Simulation summary

Task: estimate the vdW-DF-cx result for NbCo3 in P63mc.
Answer: a-axis lattice constant 4.655 Å and c-axis lattice parameter 15.241 Å

Q: What does BLYP give for half-Heusler titanium nickel tin in F-43m?
A: The a-axis lattice constant is 6.034 Å.
In experiments on it, a = 5.94 Å (half-Heusler).

Q: What does HSE06 hybrid DFT give for Na2ZnGe2Se6 in I4/mcm?
A: The a-axis lattice constant is 7.924 Å and the c-axis lattice parameter is 18.958 Å.
As measured, it has a = 7.757, c = 18.734 Å (293 K, diffraction).

Task: estimate the r2SCAN+D3 result for FeI2 in P-3m1 (remark: D3 may have made this false).
Answer: a-axis lattice constant 4.032 Å and c-axis lattice parameter 6.741 Å
When it is measured, a = 4.03, c = 6.75 Å (CdI2 type, 298 K).

Q: What does AM05 give for chalcopyrite CuGaSe2 in I-42d?
A: The a-axis lattice constant is 5.585 Å and the c-axis lattice parameter is 11.099 Å.
In the lab, CuGaSe2 (I-42d) shows a = 5.61 Å (chalcopyrite, 300 K).

Task: estimate the r2SCAN meta-GGA result for CeNi2Al3 in P6/mmm.
Answer: a-axis lattice constant 5.276 Å
In experiments on CeNi2Al3 (P6/mmm), a = 5.329, c = 4.052 Å (polycrystal, powder X-ray diffraction).

Q: What does PBE+D3 give for geversite (platinum diantimonide)?
A: The a-axis lattice constant is 6.473 Å.
When it is measured, a = 6.43 Å (powder X-ray diffraction with silicon standard).

Task: estimate the PBE+U result for bismuth iron molybdate in C2/c.
Answer: a-axis lattice constant 17.111 Å, b 11.876 Å, c-axis lattice parameter 5.345 Å and unit-cell angle β 107.57 deg

Task: estimate the rVV10 result for cementite (Fe3C) in Pnma.
Answer: a-axis lattice constant 5.036 Å, b 6.773 Å and c-axis lattice parameter 4.495 Å
Experiment gives Fe3C (Pnma) a = 5.084, b = 6.745, c = 4.514 Å (160 K, diffraction, on the paper's own axes).

Q: What does revPBE give for zinc antimonate in P42/mnm?
A: The a-axis lattice constant is 4.792 Å and the c-axis lattice parameter is 9.451 Å.
As measured, it has a = 4.66, c = 9.24 Å (tetragonal).

Task: estimate the r2SCAN0 result for hexagonal niobium diboride.
Answer: a-axis lattice constant 3.100 Å and c-axis lattice parameter 3.271 Å
Measurements on it find a = 3.086, c = 3.318 Å (AlB2 type).

Task: estimate the BLYP result for gadolinium aluminate perovskite in Pnma.
Answer: a-axis lattice constant 5.432 Å, b 7.571 Å and c-axis lattice parameter 5.325 Å
In the lab, it shows a = 5.29, b = 7.44, c = 5.25 Å (powder XRD, on the paper's own axes).

Q: What does PBE0 give for lutetium manganite in P63cm?
A: The a-axis lattice constant is 6.038 Å and the c-axis lattice parameter is 11.349 Å.
In the lab, it shows a = 6.035, c = 11.36 Å (hexagonal, LuMnO3 type, prepared at 1400 °C, air-quenched).

Q: What does r2SCAN+D3 give for full-Heusler Pd2MnSn?
A: The a-axis lattice constant is 6.354 Å.
Experimentally, it has a = 6.38 Å (L21, 298 K).

Task: estimate the r2SCAN+D4 result for L12 FePd3 in Pm-3m.
Answer: a-axis lattice constant 3.851 Å
Experimentally, it has a = 3.854 Å (AuCu3 type, 296 K, partially ordered, 12% Pd on Fe sites, X-ray powder diffraction).

Q: What does r2SCAN0 give for ilmenite sodium bismuthate?
A: The a-axis lattice constant is 5.520 Å and the c-axis lattice parameter is 15.822 Å.
In experiments on NaBiO3 (R-3), a = 5.567, c = 15.989 Å (neutron powder diffraction).